Task: estimate the PBE result for GaAlSb2 (Cm).
Answer: hole mass (harmonic mean over directions) 0.145 m_e

Q: What does SevenNet-l3i5+D3(BJ) (machine-learned potential) give for ordered Hg0.5Zn0.5S (P3m1) (external pressure of 2 GPa)?
A: The volume is 22.0 Å³ per atom.

Task: estimate the B3LYP result for rhombohedral BaTiO3 (external pressure of 5 GPa).
Answer: calculated smallest direct gap 4.402 eV
Experiment gives BaTiO3 (P4mm) at ambient pressure a smallest direct gap of 3.05 eV (298 K, optical absorption).

Q: What does PBEsol give for zinc-blende HgTe ([110], [001] shear strain component = +4.5%)?
A: The mean distance to the nearest neighbour is 2.811 Å, the shortest distance from Te to its first shell of neighbours is 2.811 Å and the longest distance from Te to its first shell of neighbours is 2.828 Å.

Q: What does LDA give for AuCu2Sn (Amm2) (under biaxial strain of -0.5% in the (001) plane)?
A: The density of states within about 0.2 eV of the Fermi level is 0.285 states/eV per atom.

Q: What does PBE give for CoNiGe2 (Pmn21) (remark: doubtful: it includes the strain energy of another functional's geometry)?
A: The energy of formation is -0.26 eV per atom.

Task: estimate the PBE result for Sc4AlN5 (R-3m).
Answer: bulk modulus 206 GPa

Task: estimate the PBEsol result for GaAl6P7 (Cm) (under biaxial strain of -1% in the (010) plane).
Answer: volume 20.2 Å³ per atom

Task: estimate the r²SCAN result for Zr5CuSn3 (P63/mcm) (uniaxial strain ε = -1.5% along [0001]).
Answer: mean transverse strain 0.292 %

Task: estimate the PBEsol result for Cd2MnTe3 (Cm).
Answer: calculated band gap 1.06 eV

Task: estimate the MACE-MPA-0+D3(BJ) (machine-learned potential) result for Y2GeSiO7 (Cm) (lattice parameters set to La2GeSiO7 values).
Answer: bulk modulus 85 GPa

Q: What does PBEsol give for Li4SnSiP4 (Amm2) (at 3 GPa)?
A: The density of states within about 0.2 eV of the Fermi level is 0.196 states/eV per atom.

Q: What does LAK give for SrMoO3 (Pm-3m) (at 20 GPa)?
A: The density of states within about 0.2 eV of the Fermi level is 0.338 states/eV per atom.

Task: estimate the GW (G0W0@LDA) result for InAl2As3 (P3m1).
Answer: calculated band gap 0.92 eV

Q: What does MACE-MPA-0+D3(BJ) (machine-learned potential) give for ScInYN3 (P-3m1) (under biaxial strain of -0.75% in the (0001) plane)?
A: The volume is 12.7 Å³ per atom.

Task: estimate the PBEsol result for alpha-quartz SiO2 (+2.4% equibiaxial strain in (0001), other strain components zero) (remark: without LO-TO splitting).
Answer: top optical phonon 1150 cm⁻¹
Experimentally, unstrained SiO2 (P3221) has a highest zone-centre phonon of 1157 cm⁻¹ (1.5 K, infrared reflectivity fit).

Task: estimate the PBE result for PbSiGe2 (R3m).
Answer: calculated band gap 0.00 eV

Q: What does MACE-MPA-0 (machine-learned potential) give for KScTi2O6 (Amm2) (remark: without LO-TO splitting)?
A: The top optical phonon is 789 cm⁻¹.

Task: estimate the r²SCAN result for TaTiC2 (P4/mmm) (remark: doubtful: it includes the strain energy of another functional's geometry).
Answer: energy of formation -0.95 eV per atom

Task: estimate the CHGNet 0.3.0 (machine-learned potential) result for Cs2SiF6 (Fm-3m) (at 10 GPa) (remark: without LO-TO splitting).
Answer: top optical phonon 713 cm⁻¹
In the lab, Cs2SiF6 (Fm-3m) at ambient pressure shows a highest zone-centre phonon of 723 cm⁻¹ (powder, infrared absorption in Nujol mull).

Task: estimate the LDA result for ordered SnS0.5Te0.5 (R-3m) (lattice parameters set to Pb2STe values).
Answer: bulk modulus 44 GPa

Task: estimate the PBEsol result for LiRuCd2 (Fm-3m).
Answer: calculated band gap 0.00 eV

Q: What does PBE+D3(BJ) give for Janus SnSSe (P3m1) (+1.2% biaxial strain in the (0001) plane)?
A: The lattice constant a is 3.800 Å, the lattice constant c is 5.834 Å, the density is 5.230 g/cm³, the mean distance to the nearest neighbour is 2.656 Å, the shortest distance from Sn to its first shell of neighbours is 2.629 Å and the longest distance from Sn to its first shell of neighbours is 2.711 Å.

Task: estimate the SevenNet-l3i5 (machine-learned potential) result for La2RuScO6 (Fm-3m).
Answer: energy of formation -2.68 eV per atom

Task: estimate the r2SCAN+rVV10 result for PtSSe (P-1) (P-1 chemical order, 62% hetero-pairs).
Answer: density of states within about 0.4 eV of the Fermi level 0.150 states/eV per atom

Q: What does GW (G0W0@PBE) give for Al3P2As (P3m1) (lattice parameters set to Ga3P2As values)?
A: The calculated band gap is 1.96 eV.

Task: estimate the PBE result for GaAlAs2 (P3m1).
Answer: volume 23.6 Å³ per atom

Task: estimate the PBEsol result for Cd3ZnS3Se (R3m) (+2.4% biaxial strain in the (10-10) plane, other dimensions held).
Answer: calculated band gap 0.83 eV

Task: estimate the r2SCAN+rVV10 result for In6P3AsSb2 (Pm) (remark: doubtful: it includes the strain energy of another functional's geometry).
Answer: energy of formation -0.26 eV per atom

Q: What does PET-MAD-S 1.6 (machine-learned potential) give for W2Mo2BP (P21)?
A: The shear modulus (Hill average) is 130.0 GPa, the Young's modulus (Hill average) is 334.7 GPa, the Poisson's ratio (Hill average) is 0.287, the longitudinal speed of sound in a polycrystal is 6.060 km/s, the transverse speed of sound in a polycrystal is 3.311 km/s and the elastic Debye temperature is 455.8 K.

Q: What does PET-OMat-S (machine-learned potential) give for BiRuFe2O6 (R3)?
A: The shear modulus (Hill average) is 47.85 GPa, the Young's modulus (Hill average) is 129.1 GPa, the elastic constant C11 is 238.7 GPa, the elastic constant C12 is 134.3 GPa, the elastic constant C13 is 102.8 GPa and the elastic constant C33 is 163.9 GPa.

Task: estimate the PBE+U result for BaYMn2O5 (P4/nmm).
Answer: energy of formation -2.82 eV per atom